Simulation summary

Calculations on rhombohedral AgTaO3 [R-3c] with DFT (r2SCAN) yield an optical dielectric constant calculated with r2SCAN of 5.95.
With r2SCAN+rVV10, we obtain for Cs4SnCl6 [P4/mnc] a magnetization M of 0.0 μ_B/atom.
Calculations on orthorhombic Sr4MnO5 [Pmn21] with r2SCAN+U yield a largest atom-resolved magnetic moment of 3.97 μB, a saturation magnetic polarisation J_s of 0.00 T and an energy gain of the FM state over the most stable alternative spin configuration of -80 meV per magnetic atom.
With DFT (r2SCAN), we obtain for orthorhombic Mn2Ir [Pnma] a volume of 14 Å³/atom.
With DFT (r2SCAN), we obtain for cubic LiCo2S4 [Fd-3m] a volume of 16 Å³/atom.
With DFT (r2SCAN), we obtain for Zr5CAs3 [P63/mcm] a calculated energy gap of 0.0 eV.
When TlInS2 (P63/mmc) is measured, the volume is 23.43 Å³/atom (diffraction). Calculations on TlInS2-III [P63/mmc] with HSEsol yield a volume of 23 Å³/atom.
With r2SCAN+rVV10, we obtain for trigonal K8Nb8V6O39 [P-3m1] a calculated smallest valence-to-conduction band separation at the same k-point of 2.11 eV.
Calculations on orthorhombic BaAl2S4 [Ama2] with an optimally tuned hybrid (PBE-based, with a spin-orbit correction) yield a calculated energy difference ΔE_g between the smallest direct and fundamental band gaps using the optimally tuned (OT) hybrid of 0.13 eV.
In experiments on YbAuSb (P63mc), the volume is 22.87 Å³/atom (diffraction). With DFT (r2SCAN), we obtain for YbAuSb [F-43m] a volume of 25 Å³/atom.
Calculations on RbCo2F6 [F-43m] with r2SCAN+U yield an E_form of -2.4 eV atom⁻¹.
Calculations on orthorhombic ZnBe2Se3 [Cmc21] with r2SCAN+rVV10 yield a density of 4.74 g/cm³, a signed distance to the hull of all other phases (positive above) of 11 meV/atom and a cohesive energy of 3.82 eV atom⁻¹.
With DFT (r2SCAN), we obtain for LiMn2O4 [I41/amd] a largest atom-resolved magnetic moment of 2.98 μB and a saturation magnetic polarisation J_s of 1.17 T.
Experimentally, MoN (P63mc) has a volume of 10.01 Å³/atom (diffraction). With DFT (r2SCAN), we obtain for hexagonal MoN [P63/mmc] (no spin) a volume of 10 Å³/atom.
Calculations on tetragonal Rb3GdF6 [I4/m] with DFT (r2SCAN) (remark: the magnetic order is undecided) yield a largest atom-resolved magnetic moment of 6.83 μB, a saturation magnetic polarisation J_s of 0.38 T and an energy gain of the FM state over the most stable alternative spin configuration of 0.0 meV per magnetic atom.
With r2SCAN+rVV10, we obtain for orthorhombic PdCl2 [Cccm] a magnetization M of 0.0 μ_B/atom.